compound  space group  system  method  remark  result  measured
trigonal Ge₂BiAsTe₅  #156  P3m1 ordered phase, 30% dissimilar pairs  LAK  doubtful: it includes the strain energy of another functional's geometry  energy per atom referenced to the P3m1-ordered phase with 20% unlike pairs -4.378 meV atom⁻¹  -
In3P2As  Imm2  -  GFN1-xTB (tight binding)  -  elastic Debye temperature θD 227.5 K  -
monoclinic TiSiO₄  #3  -1% biaxial strain parallel to (001)  DFT-r2SCAN  doubtful  directionally averaged hole effective mass (harmonic mean) 2.274 m_e  -
rhombohedral CdTiO₃  #161  -  DFT-PBE  -  V/N 12 A^3/atom  CdTiO3 (Pna21): volume = 11.03 Å³/atom (diffraction)
tetragonal CaGa₂Se₄  #82  -  HSE06@PBE  -  theoretical bandgap 3.2 eV  -
δ-MoN  #186  -1% biaxial strain parallel to (0001)  DFT-PBE  -  density of electronic states g(E) within roughly 0.4 eV on either side of the Fermi level 0.417 states/eV per atom; strain energy Es 4.213 meV atom⁻¹; mean in-plane stress σ∥ (positive = tensile) -6.235 GPa  -
rhombohedral CaZnO₂  #160  -  DFT-PBEsol  -  K0 100 GPa  -
tetragonal YGaAl₂N₄  #111  -  PET-OMat-S (machine-learned potential)  -  E_f -1.1 eV/atom  -
WRuIrCo  Pmmm  -  MACE-MPA-0 (machine-learned potential)  -  E_f -0.1 eV/atom  -
trigonal Pb₆C₅Ge  #156  -  rev-vdW-DF2  -  V/N 21 A^3/atom  -
W₂Se₃O  -  two-dimensional crystal  DFT-PBE  -  lowest Γ-point phonon frequency excluding acoustic modes (imaginary reported as negative) 110.4 cm⁻¹  -
orthorhombic LiCoPO₄  #62  -  DFT-HSE06  -  largest on-site spin moment 2.743 μB  ordered moment = 3.35 μB (olivine, for Co)
TiTaWSi6  P2  -3% uniaxial strain along [001]  DFT-r2SCAN  -  density of electronic states g(E) within roughly 0.2 eV on either side of the Fermi level 0.306 states/eV per atom; strain energy Es 15.52 meV atom⁻¹; axial stress under uniaxial loading (tensile positive) -12.11 GPa  -
hexagonal VSiC₂  #186  -  DFT-PBEsol  -  density of electronic states g(E) within roughly 0.2 eV on either side of the Fermi level 0.542 states/eV per atom  -
CaSe  Fm-3m  -  GW (G0W0@PBE)  -  theoretical bandgap 3.5 eV  band gap = 3.85 eV (NaCl structure, 2 K, indirect, X-Gamma)
cubic AgAs₃  #221  -  PET-OMat-S (machine-learned potential)  doubtful: the cell is unstable against strain in DFT  single-crystal elastic constant C11 52.74 GPa; single-crystal elastic constant C12 78.10 GPa; single-crystal elastic constant C44 -10.87 GPa  -
orthorhombic LaTiNO₂  #51  -  DFT-r2SCAN  -  directionally averaged hole effective mass (harmonic mean) 0.496 m_e  -
cubic Fe  #225  -  DFT-r2SCAN  doubtful  density of electronic states g(E) within roughly 0.2 eV on either side of the Fermi level 1.593 states/eV per atom; Fermi velocity averaged over the Fermi surface 3.770 10⁵ m/s  -
ilmenite-type MgSnO₃  #148  R3̄ ordered phase, 25% dissimilar pairs  revPBE+D3  -  theoretical bandgap 2.8 eV  MgSnO3 (phase not stated): optical gap = 3.38 eV (film, direct allowed, spray-deposited from 1:1 Mg:Sn solution, annealed at 500 C, Tauc plot)
Sr2MgMoO6  I4/m  -  DFT-PBE  -  E_f -2.8 eV/atom  -
PbSi5C6  P3m1  -0.8% biaxial strain in the (10-10) plane  PET-MAD-S 1.6 (machine-learned potential)  -  V/N 11 A^3/atom  -
rhombohedral Zr₃Te₂S  #155  +1.6% biaxial strain parallel to (0001)  DFT-r2SCAN  without LO-TO splitting  highest phonon wavenumber at q = 0 (without LO–TO splitting) 247 cm⁻¹  -
wurtzite ZnSe  #186  starting from the wurtzite structure  DFT-PBEsol  -  lattice parameter a 3.980 Å; lattice parameter c 6.540 Å; theoretical density 5.345 g cm⁻³; average nearest-neighbor distance 2.441 Å; closest interatomic contact involving zinc 2.441 Å  a = 3.98, c = 6.53 Å (wurtzite), density = 5.26 g/cm³ (wurtzite, 300 K)
tetragonal Ba₄HfSnPb₂O₁₂  #123  -  MACE-MPA-0 (machine-learned potential)  -  E_f -2.4 eV/atom  -
zinc-blende GaP  #216  -2% biaxial strain parallel to (110)  GFN1-xTB (tight binding)  without LO-TO splitting  highest phonon wavenumber at q = 0 (without LO–TO splitting) 325 cm⁻¹  unstrained GaP (F-43m): highest zone-centre phonon = 364.8 cm⁻¹ (far-infrared ellipsometry)
tetragonal TiVO₄  #119  initialized in the F₂₂₂ phase  PET-OMat-S (machine-learned potential)  -  structural energy difference relative to the I4̄m2 form -0.30 meV atom⁻¹  -
monoclinic SrVAs₂  #14  -  DFT-r2SCAN  -  largest on-site spin moment 1.367 μB  -
rhombohedral In₂SeS  #160  -  vdW-DF-cx  -  E_f -0.5 eV/atom  -
Hf2Ti2S4TeSe3  -  sheet, +0.75% uniaxial strain along a shortest lattice vector  DFT-r2SCAN  -  lattice parameter a 7.317 Å; lattice parameter b 12.55 Å; average nearest-neighbor distance 2.511 Å; vertical height h between the lowest and highest atoms 3.387 Å; minimum distance from Ti to its nearest neighbors 2.427 Å; longest Ti–X distance (X = first-shell neighbor) 2.780 Å  -
tetragonal BaSrTi₂O₆  #123  -  DFT (LDA)  -  theoretical density 5.814 g cm⁻³; average nearest-neighbor distance 2.102 Å; lattice parameter a 3.905 Å; lattice parameter c 7.804 Å; mean distance d_avg of the 6 nearest atoms from the Ti site 1.952 Å  -
rhombohedral Bi₂PtSnO₆  #148  -  DFT-PBE  -  density of electronic states g(E) within roughly 0.2 eV on either side of the Fermi level 0.283 states/eV per atom  -
ZrSiO4  I41/amd  +1% biaxial strain in the (100) plane  rigid-ion Morse (force field)  -  strain energy Es 3.738 meV atom⁻¹; mean in-plane stress σ∥ (positive = tensile) 5.344 GPa  -